C14H18Cl4MoN2 (C2/m): calculated and measured properties

Volume
- expt.: 11.22 Å³/atom (293 K, diffraction)
- calculated, r²SCAN+rVV10: 10.49 Å³/atom